Computed values

Crystal, Space group, Case, Functional, Remark, Result, lab value
VCr3C4, Pmmm, "Mn_Cr (site 1 of 2), 1 in 12", PBE, "doubtful: the cells may differ in a second way, such as a distortion that only some of them made, so their differences needn't come from the stated change", lattice constant a 2.918 Å; lattice parameter b 4.134 Å; cell length c 5.792 Å; average of the 6 shortest interatomic distances from the doping site 2.057 Å; volume change per atom 0.842 %, -
ordered Zr0.5Ti0.5N, P3m1, "Vac_N^0, 36-atom cell", PBE, -, D(E) averaged from about 0.4 eV below to about 0.4 eV above E_F 0.347 states/eV per atom, -
ZrP2, Pnma, -, PBE, -, lattice constant a 6.504 Å; lattice parameter b 3.520 Å; cell length c 8.803 Å; theoretical density 5.047 g cm⁻³; average nearest-neighbour interatomic distance 2.602 Å; shortest interatomic contact 2.373 Å, "a = 6.505, b = 3.517, c = 8.757 Å (diffraction, on the paper's own axes), density = 5.098 g/cm³ (X-ray)"
Sb2SSeTe, R3m, "2D form, 3 layers", r2SCAN+rVV10, doubtful, electron affinity (EA) 4.52 eV, -
Zr2Au, I4/mmm, "Ga substituting for Au, 1 in 9", SevenNet-l3i5 (machine-learned potential), -, ΔE_sub 0.07 eV, -
Cs6CuAgO2, P-6m2, -, r²SCAN, -, mixing energy relative to Cs3AgO and Cs3CuO in the P63/mmc structure 0.211 meV/atom, -
ZrTiVN3, P-3m1, "S substituting for N (next to 6 Zr), 5.56% S", PBE, -, D(E) averaged from about 0.4 eV below to about 0.4 eV above E_F 0.550 states/eV per atom, -
ordered Sn0.5Ge0.5SSe, Pm, "2D form, 1 layer", PBEsol, -, theoretical minimum direct band gap 0.396 eV, -
TiNbC2, P4/mmm, -, LDA, -, D(E) averaged from about 0.4 eV below to about 0.4 eV above E_F 0.312 states/eV per atom, -
gray As, -, -, LDA, -, Hill shear modulus 46.85 GPa; isotropic Young's modulus in the Voigt–Reuss–Hill (VRH) scheme 113.1 GPa; stiffness matrix element C11 162.8 GPa; stiffness matrix element C12 44.11 GPa; stiffness matrix element C13 35.56 GPa; stiffness matrix element C33 71.28 GPa, "Young's modulus = 75.8 GPa, C11 = 123.6 GPa (α-As), C12 = 30.3 GPa (single crystal, ultrasonic pulse echo), C13 = 62.3 GPa (295 K, quoted from Pace et al.), C33 = 58.7 GPa (single crystal, ultrasonic pulse echo)"
LuNi2B2C, Fmmm, -, LDA, -, D(E) averaged from about 0.4 eV below to about 0.4 eV above E_F 0.381 states/eV per atom, -
Ba2MgInSiGe, Cm, -, r²SCAN, -, D(E) averaged from about 0.4 eV below to about 0.4 eV above E_F 0.418 states/eV per atom; mixing energy relative to Ba2MgInGe2 and Ba2MgInSi2 in the Pmm2 structure 0.047 meV/atom, -
Fe2PtNi, C2/m, -, PBE, -, average volume per atom 12.8 A^3/atom, -
(100) HfSiO4 surface, Pmn21, 4.5 Å film, PBEsol, -, VBM depth below vacuum 6.46 eV, -
(100) InGaAlSb3 surface, Imm2, 4.4 Å film, PBE, -, electron affinity (EA) 3.94 eV, -
NbWCN, Pmma, "Mo_W, 25% Mo", PBEsol, -, D(E) averaged from about 0.4 eV below to about 0.4 eV above E_F 0.270 states/eV per atom, -
BaPbHf2O6, I4mm, -, SevenNet-l3i5 (machine-learned potential), -, average volume per atom 14.7 A^3/atom, -
HgZnS2, P3m1, "(11-20) surface, 6.0 Å film", HSE06@PBE, -, theoretical minimum direct band gap 2.701 eV, -
2H-SiC, -, "Vac_Si^0, 36-atom cell, Si-rich", PET-OMat-S (machine-learned potential), -, formation enthalpy 7.62 eV, -
InGaN2, Pmc21, -, PBE, -, hole effective mass (harmonic mean over directions) 0.143 mₑ, -
ordered Ba0.5Sr0.5ZrO3, Cmcm, -, LDA, -, theoretical E_gap 3.34 eV, -
ordered Mg0.5Cd0.5SnO3, R3, "Cd_Mg^0, 40-atom cell, from the pure elements", PBE, -, formation enthalpy 3.48 eV, -
CdP2, Pna21, -, r²SCAN, -, lattice constant a 9.936 Å; lattice parameter b 5.429 Å; cell length c 5.193 Å, "a = 9.9, b = 5.408, c = 5.171 Å (diffraction, on the paper's own axes)"
ordered Mg0.5Cd0.5Sc2Al, R-3m, "Ag_Mg, 1 in 4", LDA, -, D(E) averaged from about 0.4 eV below to about 0.4 eV above E_F 0.731 states/eV per atom, -
ordered GeS0.5Se0.25Te0.25, Cm, -, PBE, doubtful: the gap is so narrow that the bands may be inverted, CBM effective mass 0.11 mₑ, -
AlN, F-43m, -, PBE, -, lattice constant a 4.403 Å; theoretical density 3.190 g cm⁻³; average nearest-neighbour interatomic distance 1.906 Å; average distance between Al and its 4 nearest neighbours 1.906 Å, "a = 4.38 Å (zincblende, metastable polytype); AlN (point group 6mm, P63mc): density = 3.26 g/cm³"
ordered ZrBr1.5Cl2.5, P1, -, PBE+D3(BJ), -, mixing energy relative to ZrCl4 and ZrBr4 in the P2/c structure 2.795 meV/atom, -
(001) Ti7C2N5 surface, C2/m, 13.2 Å film, PBEsol, -, workfunction 3.05 eV, -
MgMn6Ga3As3, P-6m2, -, PBE, -, theoretical E_gap 0.00 eV, -
B1 PbSe, -, "I_Se, 1 in 16", PET-MAD-S 1.6 (machine-learned potential), -, ΔE_sub 0.54 eV, -
(001) PtPb4 surface, Ccce, 13.4 Å film, PBEsol, -, D(E) averaged from about 0.2 eV below to about 0.2 eV above E_F 0.503 states/eV per atom, -
(100) GaB2As3 surface, Imm2, 3.6 Å film, PBE+D3, doubtful: it includes the strain energy of another functional's geometry, surface energy per unit area 0.85 J/m2, -